DFT results

We ran PBEsol+D3(BJ) on HgBe3S2Se2 (space group Pmm2) ((010) plane strained biaxially by +1%) and found that its calculated E_g (direct) is 1.450 eV.
When Ga2AlP3 (space group I-4m2) (P = 4 GPa) is calculated with PBE0@PBE, the calculated bandgap is 2.85 eV.
When Al3AsSb2 (space group I-4m2) is calculated with rSCAN, the calculated bandgap is 1.28 eV.
When ScCu2AlO4 (space group P-3m1) is calculated with SevenNet-l3i5+D3(BJ) (machine-learned potential), the Hill shear modulus is 50.46 GPa, the isotropic Young's modulus in the Voigt–Reuss–Hill (VRH) scheme is 136.7 GPa, the C11 is 210.8 GPa, the C12 is 85.93 GPa, the C13 is 104.3 GPa and the C33 is 500.4 GPa.
We ran r²SCAN on K2LiVS4 (space group Fddd) and found that its average volume per atom is 25.9 A^3/atom.
We ran PBE on In2AlN3 (space group P-3m1) (at 8 GPa) and found that its frequency of the lowest Γ-point optical mode (negative values denote imaginary frequencies) is 117.6 cm-1.
We ran PBE on CoNiTi2O6 (space group R3) (+2.25% shear strain between [1-100] and [11-20]) and found that its maximum site-projected spin moment is 2.538 Bohr magnetons, its strain energy is 1.105 meV/atom and its shear stress σ_s is 1.562 GPa.
When Nb3Zn (space group Pmm2) is calculated with PBEsol, the ρ is 8.491 g/cc, the mean NN distance is 2.649 Å, the lattice parameter a is 2.649 Å, the b is 4.787 Å, the lattice parameter c is 5.305 Å and the mean bond length between the Nb site and its 12 nearest neighbours is 2.891 Å.
We ran r²SCAN on In2Ga3Sb5 (space group Imm2) (uniaxially strained by -2.4% along [100]) and found that its strain energy is 4.451 meV/atom and its uniaxial tensile stress (negative in compression) is -1.882 GPa.
When In3Al2P5 (space group R3m) (uniaxially strained by +0.8% along [0001]) is calculated with GFN1-xTB (tight binding), the average volume per atom is 24.5 A^3/atom.
When GeSi2 (space group C2/m) ((001) plane strained biaxially by -4.5%) is calculated with HSEsol, the calculated E_g (direct) is 0.728 eV.
We ran r²SCAN on Ba2Sr2Mn3O10 (space group I4/mmm) and found that its magnetic moment per atom is 0.55 Bohr magnetons per atom.
We ran PBE on Er3Nd5CoGa3 (space group P6_3mc) and found that its lattice parameter a is 10.09 Å and its lattice parameter c is 7.304 Å.
We ran GFN1-xTB (tight binding) on Ge7Si5 (space group Cm) (-1.2% biaxial strain in the (001) plane) and found that its calculated E_g (direct) is 0.538 eV.
When TlGeI3 (space group R3m) is calculated with LDA, the calculated E_g (direct) is 0.970 eV.
We ran PBE on wurtzite AlSb and found that its average volume per atom is 30.1 A^3/atom. As measured, AlSb (F-43m) has a volume of 28.86 Å³/atom (diffraction).
We ran LDA on MoReS4 (space group P-6m2) and found that its magnetic moment per atom is 0.00 Bohr magnetons per atom.
When AlH3 (space group R-3c) ((0001) plane strained biaxially by -2.4%) is calculated with HSEsol, the calculated E_g (direct) is 3.350 eV. In experiments on unstrained AlH3 (R-3c), the optical gap is 3.72 eV (powder, UV-vis diffuse reflectance absorption edge).
When SrCaSn2O6 (space group Imm2) is calculated with PBE+U, the calculated bandgap is 1.52 eV.
We ran LDA on Cu2CoSnSe4 (space group C2) and found that its maximum site-projected spin moment is 1.797 Bohr magnetons.
We ran r2SCAN+rVV10 on Mn3Ir (space group P6_3/mmc) (uniaxially strained by -2.25% along [1-100]) and found that its density of electronic states g(E) within roughly 0.2 eV on either side of the Fermi level is 1.018 states/eV per atom, its strain energy is 7.962 meV/atom and its uniaxial tensile stress (negative in compression) is -10.26 GPa.
When MnCo2 (space group P-3m1) (+2% uniaxial strain along [1-100], other dimensions held) is calculated with MEAM (force field), the strain energy is 3.884 meV/atom and the uniaxial tensile stress (negative in compression) is 5.343 GPa.
When Cd3S2Se (space group Cm) is calculated with PBEsol, the average volume per atom is 25.9 A^3/atom.
When calcite-type NiCO3 (uniaxial strain ∥ [11-20]: +2%, transverse dimensions constant) is calculated with r²SCAN, the maximum site-projected spin moment is 1.688 Bohr magnetons, the strain energy is 3.032 meV/atom and the uniaxial tensile stress (negative in compression) is 5.896 GPa. Experimentally, NiCO3 (R-3c) has an ordered moment of 1.9 μB (for Ni, at 4.5 K, by neutron diffraction, on a powder).
When NbCoSn half-Heusler ((001) plane strained biaxially by -0.75%) is calculated with PBEsol (remark: without LO-TO splitting), the maximum zone-center phonon frequency (no LO-TO splitting) is 264 cm-1.
When BaBeTe2 (space group R-3m) is calculated with MACE-MPA-0 (machine-learned potential), the frequency of the lowest Γ-point optical mode (negative values denote imaginary frequencies) is -159.2 cm-1.
We ran PBE on cubic perovskite YAlO3 and found that its B_0 is 201 GPa. Experiment gives YAlO3 (Pnma) a bulk modulus of 192 GPa (isothermal equation of state from diffraction to 8.8 GPa).
When Cs4GaVAs4 (space group I222) ((010) plane strained biaxially by -3.6%) is calculated with PBEsol, the magnetic moment per atom is 0.00 Bohr magnetons per atom.
We ran r2SCAN+rVV10 on PtSSe (space group P-1) (54% unlike-species pairs, P-1 ordering) (remark: doubtful: it includes the strain energy of another functional's geometry) and found that its total energy with respect to the C2/m-ordered phase is 1.075 meV/atom.
When In3AlP4 (space group R3m) is calculated with HSE06, the calculated bandgap is 1.92 eV. When In3AlP4 (alloy, P63mc) is measured, the band gap is 2.05 eV (nanostructure, 300 K, cathodoluminescence).
When BaAu5 (space group P6/mmm) is calculated with r²SCAN (remark: doubtful: the k-mesh, or the interpolation on it, may be too coarse), the density of electronic states g(E) within roughly 0.2 eV on either side of the Fermi level is 0.463 states/eV per atom.
When Hf3Mo3C2N4 (space group P3m1) (+1.5% biaxial strain parallel to (11-20), zero out-of-plane strain) is calculated with LDA, the density of electronic states g(E) within roughly 0.4 eV on either side of the Fermi level is 0.416 states/eV per atom and the direction-averaged in-plane stress σ_ip (positive for tension) is 11.44 GPa.